Simulation summary

crystal; space group; system; observed; method; remark; calculated least direct gap [eV]
monoclinic K3Nb2AsSe11; Cc, #9; -; -; PBE+D3; -; 1.19
orthorhombic KIn(TeO3)2; Pnma, #62; -; -; r²SCAN0; -; 5.15
B1 BaS; -; using the r2SCAN-rVV10 relaxed structure; smallest direct gap 3.94 eV (NaCl type, single crystal, 2 K, direct gap at X point); HSE06; -; 3.25
monoclinic B4C; Cm, #8; r2SCAN-optimized structure; B4C (rhombohedral, R-3m): band gap 2.1 eV (298 K, listed as direct); HSE06 with spin-orbit coupling; -; 4.15
phenacite-type Li2WO4; -; -; -; B3LYP; -; 7.11
chalcopyrite AgAlTe2; -; using the r2SCAN-rVV10 relaxed structure; band gap 2.27 eV (chalcopyrite, direct); evGW0; -; 2.44
orthorhombic Ba2YInTe5; Cmc2_1, #36; using the r2SCAN-rVV10 relaxed structure; band gap 1.36 eV (powder, diffuse reflectance); G0W0@PBE; -; 1.55
tetragonal PbWO4; -; r2SCAN-optimized structure; optical gap 3.8 eV (Urbach fit of room-temperature absorption edge); HSE06 with spin-orbit coupling; -; 4.29
trigonal Ba3Bi2TeO9; P-3c1, #165; -; -; PBE0; -; 3.95
orthorhombic Dy4GaSbS9; Aea2, #41; -; band gap 2.58 eV (orthorhombic); SCAN; 4f levels left out; 2.62
cubic Fe3Al2Si3O12; Ia-3d, #230; -; -; optB88-vdW; -; 0.06
La2O2Te; I4/mmm; on the r2SCAN structure; -; QSGW; -; 4.05